Cr3P (I-42m) by PBE => E_f -0.34 eV per atom [experiment: Cr3P (I-4): formation enthalpy -184.2 kJ/mol, or -0.4774 eV/atom (powder, 298.15 K, Knudsen effusion and DSC)]
CrZnSSe (Cm) by MACE-MPA-0 (machine-learned potential) (remark: not the ground state; doubtful) => G_Hill 18.78 GPa, aggregate Young's modulus Y (VRH) 50.46 GPa, frequency of the highest optical mode at Γ in the computed cell 256.6 1/cm, Poisson's ratio (Voigt–Reuss–Hill average) 0.343, polycrystalline longitudinal sound velocity 4.328 km/s, aggregate shear-wave velocity V_S 2.115 km/s
ZrSnSe2Te2, 2D form, uniaxial Δa/a_0 = +2.4%, with a the shortest lattice vector by CHGNet 0.3.0 (machine-learned potential) => E_strained − E_unstrained 0.939 meV atom⁻¹, uniaxial stress (tension positive) 0.266 N/m
InAlN2 (Cm) by PBE+D3 => m_e* 0.16 mₑ
hafnium nitride (HfN) (F-43m) by PBEsol => N(E) within ~0.2 eV of E_F 0.320 states/eV per atom, ⟨v_F⟩ 7.445 10⁵ m/s
In6PAs2Sb3 (Cm) by r2SCAN+rVV10 => N(E) within ~0.4 eV of E_F 0.397 states/eV per atom
beta-silicon nitride (P63/m) by r²SCAN => elastic stiffness c33 570.4 GPa, elastic stiffness c44 109.5 GPa, Poisson's ratio (Voigt–Reuss–Hill average) 0.280, empirical Vickers hardness estimate 19.84 GPa, polycrystalline longitudinal sound velocity 11.59 km/s, aggregate shear-wave velocity V_S 6.407 km/s [experiment: C33 600 GPa (β, single crystal, single-crystal grains in sintered ceramic), C44 120 GPa (β, single crystal, single-crystal grains in sintered ceramic), Poisson's ratio 0.27 (ceramic, 298 K, hot-pressed with Y2O3 sintering aid), microindentation hardness 17 GPa (β), longitudinal speed of sound 10600 m/s (β, ceramic, sintered, acicular grains in fine-grained matrix); Si3N4 (phase not stated): transverse speed of sound 6.25 km/s (approximate)]
TaSTe (R3m) by rVV10 => N(E) within ~0.2 eV of E_F 0.927 states/eV per atom, ⟨v_F⟩ 2.260 10⁵ m/s
Co2P (Fm-3m) by PBE (remark: without LO-TO splitting) => highest-frequency Γ mode without LO–TO splitting 400 1/cm
Ti3MoAl8 (Imm2), -1% [100] uniaxial strain by EAM (force field) => E_strained − E_unstrained 0.199 meV atom⁻¹, uniaxial stress σ (positive in tension) -0.371 GPa
InAlP2 (P-4m2), +1.6% biaxial strain in the (001) plane, other dimensions held by GW (G0W0 from PBE) => calculated smallest direct gap 2.052 eV [experiment: In0.5Al0.5P (zincblende random alloy, F-43m): smallest direct gap 2.6 eV (film, low-temperature optical absorption)]
Au5Ag2 (R-3m), (0001) biaxial strain, ε_∥ = +1.5%, ε_⊥ = 0 by PBE => calculated electronic band gap 0.00 eV
TiZr2Ta5Si4 (Cmm2) by r²SCAN => volume per atom 16.7 Å³ per atom
BiSbSeTe2, 2D form, uniaxial ΔL/L_0 = +0.8% along the in-plane direction orthogonal to a shortest lattice vector by HSE06@PBE => calculated smallest direct gap 1.395 eV
VNbO2F3 (P-1) by PBE+U => volume per atom 12.7 Å³ per atom
NaCl-type gallium arsenide by PBEsol+D3 => N(E) within ~0.2 eV of E_F 0.535 states/eV per atom, ⟨v_F⟩ 9.709 10⁵ m/s